{"formula": "YZnZr₂", "sg": "#99", "xc": "r²SCAN", "lattice parameter a [angstrom]": 3.332, "c-axis length [angstrom]": 8.322, "density [g/cm3]": 6.053, "average nearest-neighbor distance [angstrom]": 3.003, "minimum interatomic distance [angstrom]": 2.888}
{"formula": "O₁₂Sc₆Te", "sg": "#148", "xc": "HSE06", "lattice parameter a [angstrom]": 9.245, "c-axis length [angstrom]": 8.721, "density [g/cm3]": 4.548, "average nearest-neighbor distance [angstrom]": 1.991, "minimum interatomic distance [angstrom]": 1.915, "measured": "a = 9.245, c = 8.734 Å (rhombohedral, 298 K, powder XRD)"}
{"formula": "Ca₃Cu₂O₅", "sg": "#71", "case": "F at the O position (site 3 of 3), x_F = 10%", "xc": "r²SCAN", "lattice parameter a [angstrom]": 3.204, "b-axis lattice constant [angstrom]": 3.854, "c-axis length [angstrom]": 19.89, "avg. dopant–NN distance (2 neighbors) [angstrom]": 1.995, "relative change in volume per atom [%]": 1.585}
{"formula": "F₇Na₂NiV", "sg": "#74", "xc": "r²SCAN", "remark": "not the ground state", "lattice parameter a [angstrom]": 7.207, "b-axis lattice constant [angstrom]": 10.27, "c-axis length [angstrom]": 7.404}
{"formula": "Ge₂NbO₈Y", "sg": "#119", "case": "Sb at the Ge position (site 1 of 2), 1 out of 6", "xc": "r²SCAN", "lattice parameter a [angstrom]": 6.812, "c-axis length [angstrom]": 6.344, "avg. dopant–NN distance (4 neighbors) [angstrom]": 1.941, "relative change in volume per atom [%]": 2.824}
{"formula": "CrZn₆", "sg": "#139", "case": "Ni at the Zn position (site 1 of 2), 1 out of 24", "xc": "r²SCAN", "lattice parameter a [angstrom]": 5.309, "c-axis length [angstrom]": 7.520, "avg. dopant–NN distance (10 neighbors) [angstrom]": 2.591, "relative change in volume per atom [%]": -0.839}
{"formula": "Pt₂Se₃Te", "sg": "#10", "xc": "r²SCAN+rVV10", "lattice parameter a [angstrom]": 6.599, "b-axis lattice constant [angstrom]": 3.813, "c-axis length [angstrom]": 10.52, "density [g/cm3]": 9.469, "average nearest-neighbor distance [angstrom]": 2.545, "conventional unit-cell parameter β [deg]": 90.77}
{"formula": "double perovskite CeIrO₆Sr₂", "xc": "PBEsol", "lattice parameter a [angstrom]": 5.789, "b-axis lattice constant [angstrom]": 5.843, "c-axis length [angstrom]": 9.991, "density [g/cm3]": 7.223, "average nearest-neighbor distance [angstrom]": 2.123, "conventional unit-cell parameter β [deg]": 124.8, "measured": "a = 5.824, b = 5.84 Å (powder, 4 K, neutron Rietveld, on the paper's own axes)"}
{"formula": "Ca6NbO8", "sg": "Fm-3m", "xc": "r²SCAN", "lattice parameter a [angstrom]": 9.506}
{"formula": "LiF2H", "sg": "R-3m", "xc": "r²SCAN", "lattice parameter a [angstrom]": 2.940, "c-axis length [angstrom]": 13.11, "measured": "a = 3.003, c = 13.186 Å (CsCl2I type)"}
{"formula": "Fe₂PdPt", "sg": "#10", "case": "Zn at the Pt position, 1 out of 8", "xc": "PBEsol", "lattice parameter a [angstrom]": 5.334, "b-axis lattice constant [angstrom]": 2.663, "c-axis length [angstrom]": 7.912, "avg. dopant–NN distance (12 neighbors) [angstrom]": 2.639, "relative change in volume per atom [%]": -0.602}
{"formula": "Al₂CTa₃", "sg": "#213", "case": "Be at the Al position, 1 out of 8", "xc": "r²SCAN", "lattice parameter a [angstrom]": 7.035, "avg. dopant–NN distance (12 neighbors) [angstrom]": 2.827, "relative change in volume per atom [%]": -1.020}
{"formula": "BiCu₄Ni₆Sn₃", "sg": "#8", "xc": "r²SCAN", "lattice parameter a [angstrom]": 8.371, "b-axis lattice constant [angstrom]": 3.864, "c-axis length [angstrom]": 12.70}
{"formula": "famatinite (Cu₃S₄Sb)", "case": "Au at the Sb position, 1 out of 4", "xc": "r²SCAN", "lattice parameter a [angstrom]": 5.361, "c-axis length [angstrom]": 10.64, "avg. dopant–NN distance (4 neighbors) [angstrom]": 2.407, "relative change in volume per atom [%]": -1.266}
{"formula": "AlAs₄Ga₅Sb₂", "sg": "#25", "xc": "r²SCAN", "lattice parameter a [angstrom]": 4.126, "b-axis lattice constant [angstrom]": 4.127, "c-axis length [angstrom]": 17.45}
{"formula": "Cd₄S₄Se₃Zn₃", "sg": "#160", "xc": "r²SCAN", "lattice parameter a [angstrom]": 4.079, "c-axis length [angstrom]": 70.57}
{"formula": "La3Pt4Zn4", "sg": "C2/m", "xc": "r²SCAN", "lattice parameter a [angstrom]": 8.577, "b-axis lattice constant [angstrom]": 14.44, "c-axis length [angstrom]": 4.138}
{"formula": "GaIn₃P₄", "sg": "#160", "xc": "r²SCAN", "lattice parameter a [angstrom]": 4.096, "c-axis length [angstrom]": 80.52}
{"formula": "FeLa₂O₆Pd", "sg": "#148", "case": "Pt at the Pd position, 1 out of 4", "xc": "r²SCAN", "remark": "not the ground state", "lattice parameter a [angstrom]": 5.700, "c-axis length [angstrom]": 13.36, "avg. dopant–NN distance (6 neighbors) [angstrom]": 2.026, "relative change in volume per atom [%]": 0.744}
{"formula": "Fe₃Ge₂", "sg": "#12", "case": "Co at the Fe position, 1 out of 18", "xc": "r²SCAN", "lattice parameter a [angstrom]": 8.687, "b-axis lattice constant [angstrom]": 5.024, "c-axis length [angstrom]": 6.926, "avg. dopant–NN distance (11 neighbors) [angstrom]": 2.540, "relative change in volume per atom [%]": 0.022}
{"formula": "BeSe₂Zn", "sg": "#8", "xc": "r²SCAN", "lattice parameter a [angstrom]": 12.65, "b-axis lattice constant [angstrom]": 3.815, "c-axis length [angstrom]": 6.662}
{"formula": "O₆PtRa₂Sr", "sg": "#225", "xc": "r²SCAN", "lattice parameter a [angstrom]": 8.653}
{"formula": "AlIr₃V₂", "sg": "#123", "case": "Ga at the Al position, 1 out of 4", "xc": "r²SCAN", "lattice parameter a [angstrom]": 2.798, "c-axis length [angstrom]": 10.44, "avg. dopant–NN distance (12 neighbors) [angstrom]": 2.670, "relative change in volume per atom [%]": 0.230}
{"formula": "fcc Co", "xc": "r²SCAN", "lattice parameter a [angstrom]": 3.515, "measured": "a = 3.55 Å (fcc (β), 293 K)"}